{"compound": "NaLuAs2O7", "space_group": "C2, no. 5", "method": "GGA-PBEsol", "V/N [A^3/atom]": 14.0}
{"compound": "Ta2WVC4", "space_group": "Amm2, no. 38", "method": "optB88-vdW", "V/N [A^3/atom]": 10.9}
{"compound": "MnFeIn2", "space_group": "Fm-3m, no. 225", "method": "HSE06", "V/N [A^3/atom]": 18.9}
{"compound": "LiBeAs", "space_group": "P-6m2, no. 187", "method": "PET-MAD-S 1.6 (machine-learned potential)", "V/N [A^3/atom]": 14.4, "experiment": "LiBeAs (P4/nmm): volume = 14.57 Å³/atom (diffraction)"}
{"compound": "Pt4AlGa3Ge4", "space_group": "P-43m, no. 215", "method": "AM05", "V/N [A^3/atom]": 17.5}
{"compound": "Na2H2I3Br", "space_group": "Fmm2, no. 42", "method": "GGA-PBEsol", "V/N [A^3/atom]": 27.3}
{"compound": "K4H2ClBr", "space_group": "P2/m, no. 10", "system": "+3% biaxial strain in the (001) plane", "method": "HSE06", "V/N [A^3/atom]": 30.1}
{"compound": "Al3NPAs", "space_group": "P3m1", "system": "+0.5% biaxial strain in the (11-20) plane", "method": "r²SCAN", "V/N [A^3/atom]": 17.7}
{"compound": "Zn2SnSiN4", "space_group": "I-4, no. 82", "system": "+1% biaxial strain in the (001) plane", "method": "GGA-PBEsol", "V/N [A^3/atom]": 11.8}
{"compound": "Nb4Ni4SiGe3", "space_group": "I4mm, no. 107", "method": "r²SCAN", "V/N [A^3/atom]": 14.1}
{"compound": "CsRbCd2P2", "space_group": "P4mm, no. 99", "method": "GGA-PBEsol", "V/N [A^3/atom]": 27.8}
{"compound": "MoPd6Al", "space_group": "P4/mmm", "method": "PET-OMat-S (machine-learned potential)", "V/N [A^3/atom]": 15.0}
{"compound": "Ir6Cu3Mg2Zn", "space_group": "Cmm2, no. 35", "method": "HSE06", "V/N [A^3/atom]": 14.1}
{"compound": "wurtzite AlAs", "system": "at 3 GPa", "method": "MS2", "V/N [A^3/atom]": 22.2, "experiment": "AlAs (F-43m) at ambient pressure: volume = 22.67 Å³/atom (diffraction)"}
{"compound": "RbKZnO2", "space_group": "I4mm", "method": "BLYP", "V/N [A^3/atom]": 23.8}
{"compound": "BaTa2O6", "space_group": "P4/mmm, no. 123", "method": "SOGGA", "V/N [A^3/atom]": 14.0}
{"compound": "TaRh2In", "space_group": "Fm-3m, no. 225", "method": "HSE06", "V/N [A^3/atom]": 16.0}
{"compound": "MgZn3S2Se2", "space_group": "Pm, no. 6", "method": "PBEsol+U", "V/N [A^3/atom]": 21.2}
{"compound": "SnO2", "space_group": "Pnma, no. 62", "method": "r²SCAN", "V/N [A^3/atom]": 11.6, "experiment": "SnO2 (P42/mnm): volume = 11.92 Å³/atom (diffraction)"}
{"compound": "CaSn2Se3", "space_group": "I4/mmm, no. 139", "method": "HSE06", "V/N [A^3/atom]": 27.0}
{"compound": "BaSrRuCdO6", "space_group": "Cm, no. 8", "method": "SevenNet-l3i5 (machine-learned potential)", "V/N [A^3/atom]": 14.4}
{"compound": "ZnNi2Ga", "space_group": "Fm-3m, no. 225", "method": "r²SCAN", "V/N [A^3/atom]": 11.7}
{"compound": "Cu3Ti", "space_group": "Fm-3m, no. 225", "method": "r2SCAN-L", "V/N [A^3/atom]": 12.9}
{"compound": "KInO2", "space_group": "P6_3/mmc, no. 194", "system": "-1% biaxial strain in the (11-20) plane", "method": "MACE-MPA-0 (machine-learned potential)", "V/N [A^3/atom]": 14.9}
{"compound": "LaCrO3", "space_group": "R-3c", "method": "GGA-PBEsol", "remark": "not the ground state", "V/N [A^3/atom]": 11.5, "experiment": "volume = 11.79 Å³/atom (diffraction)"}
{"compound": "TaCo3S4", "space_group": "P-43m, no. 215", "method": "GGA-PBEsol", "remark": "not the ground state; doubtful: the run may have ended in a false, metastable or unconverged electronic or spin state", "V/N [A^3/atom]": 18.0}
{"compound": "MoSnS4", "space_group": "I-4, no. 82", "method": "LDA", "V/N [A^3/atom]": 25.4}
{"compound": "Sc2TiNbGe2", "space_group": "P-4m2", "method": "GGA-PBEsol", "V/N [A^3/atom]": 18.2}
{"compound": "Fr2RbH3", "space_group": "I4/mmm, no. 139", "system": "-3% biaxial strain in the (100) plane", "method": "revTPSS", "V/N [A^3/atom]": 30.5}
{"compound": "Ag3In3Te5Se", "space_group": "Cm, no. 8", "method": "r²SCAN", "V/N [A^3/atom]": 26.5}
{"compound": "Sc3Co6AlIn2", "space_group": "C2/m", "method": "HISS+SOC", "V/N [A^3/atom]": 13.8}
{"compound": "NbO", "space_group": "Pm-3m, no. 221", "system": "+0.5% uniaxial strain along [111]", "method": "LAK", "V/N [A^3/atom]": 12.9, "experiment": "unstrained NbO (Pm-3m): volume = 12.44 Å³/atom (diffraction)"}